When unstrained LuTaO4 (P2/c) is measured, the volume is 11.92 Å³/atom (diffraction). According to PET-MAD-S 1.6 (machine-learned potential), M-type LuTaO4 (C2/c) (-0.5% uniaxial strain along [001]) has a volume of 12 A^3/atom.

At the PBEsol level, Zr3TiS8 (P1) shows a volume of 19 A^3/atom.

At the r2SCAN level, ReCoGe (P6_3/mmc) shows a volume of 13 A^3/atom.

At the r2SCAN level, MgCd2S3 (Immm) shows a volume of 19 A^3/atom.

According to LDA, CsKF2 (R-3m) has a volume of 21 A^3/atom.

According to SevenNet-0 (machine-learned potential), In4PN2Sb (Pm) (remark: doubtful: it relaxed to a cell whose proportions differ from the given one's by over 8%) has a volume of 22 A^3/atom.

According to r2SCAN, Sc3AlO6 (R-3) has a volume of 11 A^3/atom.

At the MS0 level, Cs2SrZnBr6 (Fm-3m) shows a volume of 36 A^3/atom.

At the PBEsol level, HfNb5 (Cmmm) (at 7.5 GPa) shows a volume of 17 A^3/atom.

At the PET-OMat-S (machine-learned potential) level, Mn4S3Se (Cm) (remark: not the ground state) shows a volume of 23 A^3/atom.

At the optPBE-vdW level, TaPdGeSi (Pmn2_1) shows a volume of 17 A^3/atom.

According to r²SCAN+D4+SOC, Ga5In2As4Sb3 (R3m) has a volume of 27 A^3/atom.

According to HSE06, PdAgO2 (P2/m) has a volume of 13 A^3/atom.

At the rSCAN level, ScZr2MgN (P4/mmm) ((001) biaxial strain, ε = +2.4%) shows a volume of 19 A^3/atom.

According to GFN1-xTB (tight binding), SnSi3 (R3m) ((0001) biaxial strain, ε = -1.6%) has a volume of 24 A^3/atom.

According to PBEsol, Sr2AuSb (P4/mmm) has a volume of 29 A^3/atom.

At the BEEF-vdW level, CrMoPt8 (P4/m) (remark: doubtful: the cell isn't fully relaxed) shows a volume of 15 A^3/atom.

According to r2SCAN, W3MoRu2 (Cmmm) has a volume of 15 A^3/atom.

At the N12 level, LiScSn2O6 (R3) (-2.4% axial strain in the [0001] direction) shows a volume of 11 A^3/atom.

At the HSE06 level, ZrTiTa4Mo6 (C2/m) shows a volume of 17 A^3/atom.

At the r2SCAN level, Pb3CaTe4 (Cmmm) shows a volume of 34 A^3/atom.

At the LDA level, SrPdCuGe2 (I-4m2) (at 16 GPa) shows a volume of 16 A^3/atom.

According to HSE06, Ba2La2O2S3 (C2/m) has a volume of 26 A^3/atom.

According to rVV10, ZrTi2SnS8 (P2/m) ((001) biaxial strain, ε = +0.75%) has a volume of 22 A^3/atom.